| formula | symmetry | case | functional | remark | result | measured |
|---|---|---|---|---|---|---|
| Y3TaO7 | Cmcm, #63 | Hf atom occupying an Y lattice site (8-fold site), 1 in every 12 substituted | r²SCAN | - | calculated largest gap near E_F 2.933 eV; calculated energy of the lowest unoccupied state relative to the highest occupied state 0.788 eV | - |
| K3NaFe2O8 | P-3m1, #164 | Rh atom occupying a Fe lattice site, 1 in every 6 substituted | vdW-DF-cx | - | calculated largest gap near E_F 0.529 eV; calculated energy of the lowest unoccupied state relative to the highest occupied state 0.000 eV | - |
| K2PbZrSe4 | P2/m, #10 | As atom occupying a Se lattice site (6-fold site), 1 in every 16 substituted | SOGGA | - | calculated largest gap near E_F 0.432 eV; calculated energy of the lowest unoccupied state relative to the highest occupied state 0.000 eV | - |
| CaOBr | C2/m, #12 | - | LDA | - | calculated largest gap near E_F 2.678 eV; calculated energy of the lowest unoccupied state relative to the highest occupied state 2.678 eV | - |
| Cu2ZnSiSTe3 | Cm | Hg substituting for Zn, 1 in 4 | HSE06 | - | calculated largest gap near E_F 1.079 eV; calculated energy of the lowest unoccupied state relative to the highest occupied state 1.079 eV | - |
| Cs2Na3LiAs2 | Pm, #6 | neutral Li vacancy, 32 atoms per supercell | HSE06 | doubtful: a missing or small moment may come from starting with too little spin, or none | calculated largest gap near E_F 0.848 eV; calculated energy of the lowest unoccupied state relative to the highest occupied state 0.000 eV | - |
| InAlN2 | P3m1, #156 | - | r2SCAN+D3(BJ) | - | calculated largest gap near E_F 1.381 eV; calculated energy of the lowest unoccupied state relative to the highest occupied state 1.381 eV | Al0.5In0.5N (alloy, wurtzite, P63mc): optical gap 2.56 eV (film, sputtered on sapphire, degenerate n-type 10^20-10^21 cm-3, Burstein-Moss shifted) |
| CaIrO3-type MnGeO3 | - | neutral Ge antisite on the Mn site, 30 atoms per supercell | HSE06 | not the ground state | calculated largest gap near E_F 2.719 eV; calculated energy of the lowest unoccupied state relative to the highest occupied state 2.719 eV; total magnetic moment per cell 25 μ_B; max. atomic spin moment m_s 4.596 μ_B | - |
| VGeO4 | I-4 | - | BEEF-vdW | - | calculated largest gap near E_F 2.676 eV; calculated energy of the lowest unoccupied state relative to the highest occupied state 0.181 eV | - |
| VOF2 | P1 | Sc substituting for V (site 4 of 4), 1 in 12 | r²SCAN | - | calculated largest gap near E_F 0.804 eV; calculated energy of the lowest unoccupied state relative to the highest occupied state 0.804 eV | - |
| Ga7P6As | R3, #146 | N atom occupying a P lattice site (site 1 of 2), 1 in every 12 substituted | r²SCAN | - | calculated largest gap near E_F 1.371 eV; calculated energy of the lowest unoccupied state relative to the highest occupied state 1.371 eV | - |
| HfSn4S3Se7 | P3m1, #156 | - | PBE0 | - | calculated largest gap near E_F 1.629 eV; calculated energy of the lowest unoccupied state relative to the highest occupied state 1.629 eV | - |
| Ga2Al3BN6 | R3, #146 | Fe atom occupying a Ga lattice site (site 2 of 2), 1 in every 8 substituted | r²SCAN | - | calculated largest gap near E_F 1.911 eV; calculated energy of the lowest unoccupied state relative to the highest occupied state 1.911 eV | - |
| CaPdO3 | P6_322, #182 | Sr atom occupying a Ca lattice site, 1 in every 6 substituted | HSE06 | - | calculated largest gap near E_F 3.268 eV; calculated energy of the lowest unoccupied state relative to the highest occupied state 3.268 eV | - |
| CaBi2ZrO6 | R3, #146 | - | HISS | - | calculated largest gap near E_F 5.019 eV; calculated energy of the lowest unoccupied state relative to the highest occupied state 5.019 eV | - |
| Hg2SiS4 | I-4, #82 | - | DD-PBE0 | - | calculated largest gap near E_F 2.237 eV; calculated energy of the lowest unoccupied state relative to the highest occupied state 2.237 eV | - |
| InAl3P3As | Pmm2, #25 | - | GW (G0W0@r2SCAN) | - | calculated largest gap near E_F 2.120 eV; calculated energy of the lowest unoccupied state relative to the highest occupied state 2.120 eV | - |
| cubic CaSiO3 perovskite | - | Y atom occupying a Ca lattice site, doped with 12.5% yttrium | HSE06 | doubtful: the cell's symmetry or starting geometry may have kept it from a lower structure | calculated largest gap near E_F 5.439 eV | - |
| Ga8Te3S5 | P1 | P substituting for S (site 4 of 5), 1 in 10 | HSE06+D3(BJ) | - | calculated largest gap near E_F 0.867 eV; calculated energy of the lowest unoccupied state relative to the highest occupied state 0.000 eV | - |
| Ba2CdTeO6 | Fm-3m, #225 | neutral Cd antisite on the Ba site, 30 atoms per supercell | HSE06 | doubtful: the cell's symmetry or starting geometry may have kept it from a lower structure | calculated largest gap near E_F 2.499 eV; calculated energy of the lowest unoccupied state relative to the highest occupied state 2.499 eV | undoped Ba2CdTeO6 (I4/m): band gap 3.3 eV (powder, diffuse reflectance) |
| InGa2AlP4 | Pmm2, #25 | - | AM05 | - | calculated largest gap near E_F 1.510 eV; calculated energy of the lowest unoccupied state relative to the highest occupied state 1.510 eV | - |
| orthorhombic LaYO3 | - | H atom occupying an O lattice site (4-fold site), 1 in every 24 substituted | DD-RSH-CAM | - | calculated largest gap near E_F 4.416 eV; calculated energy of the lowest unoccupied state relative to the highest occupied state 2.130 eV; total magnetic moment per cell 1 μ_B; max. atomic spin moment m_s 0.075 μ_B | - |
| Ge3Si13 | P1, #1 | Al atom occupying a Ge lattice site (site 1 of 2), 1 in every 6 substituted | WC | - | calculated largest gap near E_F 0.348 eV; calculated energy of the lowest unoccupied state relative to the highest occupied state 0.000 eV | - |
| Cd2HgZnSe4 | Amm2, #38 | - | HISS | - | calculated largest gap near E_F 1.415 eV; calculated energy of the lowest unoccupied state relative to the highest occupied state 1.415 eV | - |